DFT results

In₂SSe (R3m), two-dimensional (2D) nanosheet, thickness of 4 layers by HSE06@PBE → theoretical lowest direct bandgap 1.386 eV
AgAl₂CuO₄ (P6̄m2) by GGA-PBE → electron effective mass 0.65 mₑ
HfO₄W (P4/mmm), neutral missing O atom, 24-atom supercell by GGA-PBE → density of electronic states g(E) within roughly 0.4 eV on either side of the Fermi level 0.377 states/eV per atom
BrCl₃Cs₃I₂Rb₃ (Cmm2) by GGA-PBEsol (remark: doubtful) → hole effective mass (harmonic mean over directions) 1.177 mₑ
Mg2CdPbF8 (I4/mmm) by GGA-PBE (remark: doubtful) → electron effective mass 1.97 mₑ
D019 Fe3Ge (P63/mmc) by GGA-PBEsol → density of electronic states g(E) within roughly 0.2 eV on either side of the Fermi level 0.703 states/eV per atom, DOS spin polarization near E_F -27.01 %, largest atomic spin magnetic moment 2.079 μB [experiment: ordered moment 2 μB (hexagonal kagome, Mn3Sn type, for Fe)]
GeSi2N4 (Pm), neutral N vacancy (site 8 of 8), 28-atom cell, from the pure elements by PET-OMat-S (machine-learned potential) → energy of formation 3.88 eV
Ge5SiC2 (R3m), Al substituting for Si, 1 in 4 by DFT-LDA → density of electronic states g(E) within roughly 0.4 eV on either side of the Fermi level 0.164 states/eV per atom